Within HSE06+D3(BJ), substitutional Pb on the In site (6-fold site) in hexagonal zinc indium sulfide (P-3m1, trigonal) (1/12 substitution) is found to have a largest spin moment on one atom of 0.158 μB. A neutral Tl vacancy in Cs2TlCl5 (I4mm, tetragonal) (32-atom supercell) was studied in HSE06 (remark: doubtful), where its computed widest gap near the Fermi level equals 1.548 eV. Within HSE06+D3(BJ), a two-dimensional structure of NbMoS3Se (Cm, monoclinic) (2-layer) (remark: doubtful: the run may have ended in a false, metastable or unconverged electronic or spin state) is found to have a net moment of 0.01 μB per atom. Au6AgIn3 (P2_1/m, monoclinic) was studied in optB86b-vdW (remark: doubtful: it includes the strain energy of another functional's geometry), where its energy of formation equals -0.11 eV per atom. Within HSE12s, a neutral Fe vacancy in Cr2FeGaN (P4/mmm) (30-atom cell) is found to have a net spin moment of the cell of 54.84 μB and a largest spin moment on one atom of 3.190 μB. Within mBEEF, Sn5Se6 (C2/m, monoclinic) (remark: doubtful: it includes the strain energy of another functional's geometry) is found to have an energy of formation of -0.30 eV per atom. Within CHGNet 0.3.0+D3(BJ) (machine-learned potential), ZnIn6P5As2 (C2, monoclinic) (two solute atoms near each other) is found to have an interaction energy of the pair (negative for attraction) of 0.171 eV. C14 Laves phase KAg2 was studied in r²SCAN+D3(BJ)-ATM+SOC, where its density of states within about 0.4 eV of the Fermi level equals 0.291 states/eV per atom. Substitutional Cl on the S site (next to 4 Ag and 2 Y) in CaYAgS3 (C2/m, monoclinic) (1/18 substitution) was studied in HSE06 (remark: doubtful: it includes the strain energy of another functional's geometry), where its substitution energy equals 0.80 eV. Within r2SCAN, Y3RuIn3Ge2(10-10) (P-62m, hexagonal) (12.5 Å thick film) is found to have a work function of 3.23 eV. A neutral O vacancy in mercuric oxide (HgO) (C2/c, monoclinic) (36-atom supercell) was studied in HISS+SOC, where its computed widest gap near the Fermi level equals 3.019 eV and its computed gap between filled and empty levels equals 3.019 eV. Experiment gives undoped HgO (Pnma) a band gap of 2.2 eV. BaSrPtZn (R3m, rhombohedral) was studied in PBEsol, where its lowest optical phonon at the zone centre (negative if imaginary) equals 57.80 cm⁻¹. Substitutional Hf on the vanadium site in VZn7 (Fm-3m, cubic) (1/4 substitution) was studied in LDA, where its density of states within about 0.4 eV of the Fermi level equals 0.508 states/eV per atom. Within r2SCAN, a two-dimensional structure of TaPdNiTe3 (remark: doubtful) is found to have a density of states within about 0.4 eV of the Fermi level of 0.404 states/eV per atom. A neutral S vacancy (site 2 of 2) in ZrPt2S2Te4 (P3m1) (36-atom cell, from the pure elements) was studied in PET-OMat-S (machine-learned potential) (remark: doubtful: it includes the strain energy of another functional's geometry), where its defect formation energy equals 1.28 eV. SrCuBiS3(010) (P2_1/m, monoclinic) (5.9 Å thick film) was studied in HSE06, where its ionization potential equals 4.92 eV. Pt3Au2 (P-3m1, trigonal) was studied in BLYP, where its density of states within about 0.4 eV of the Fermi level equals 0.946 states/eV per atom. A neutral F interstitial in NaLaHf2O6 (Imm2) (30-atom cell, from the pure elements) was studied in r2SCAN, where its defect formation energy equals -0.83 eV. A neutral Rb vacancy in rubidium tin trichloride (RbSnCl3) (R-3, rhombohedral) (30-atom cell, chemical potentials of the pure elements) was studied in PBEsol (remark: doubtful), where its defect formation energy equals 3.91 eV. Within HSE06, a neutral Sb vacancy (site 2 of 2) in In5AsSb4 (C2/m, monoclinic) (30-atom supercell) is found to have a density of states within about 0.4 eV of the Fermi level of 0.431 states/eV per atom. Within MACE-MPA-0 (machine-learned potential), a neutral In vacancy (site 2 of 4) in In2GaP2As (Pm) (24-atom cell, from the pure elements) is found to have a defect formation energy of 2.91 eV. Y4Au4SiGe3 (Cm, monoclinic) was studied in r²SCAN+SOC (remark: doubtful: the average over energy may be far from the value at the Fermi level itself, and can even change the other way), where its density of states within about 0.4 eV of the Fermi level equals 0.386 states/eV per atom. Within HSE06+D3, Hf3S4SeTe (Cm, monoclinic) is found to have a mean spacing of the layers of 6.339 Å. InGaP2(010) (Cm, monoclinic) (4.0 Å thick film) was studied in PBEsol, where its computed smallest direct gap equals 2.000 eV. Experiment gives bulk InGaP2 (alloy, F-43m) a band gap of 1.9 eV (295 K).